Benchmark for C11H10N2O (Cc)

Volume: calculated: r²SCAN+rVV10 8.64 Å³/atom | expt.: 9.09 Å³/atom (273 K, diffraction)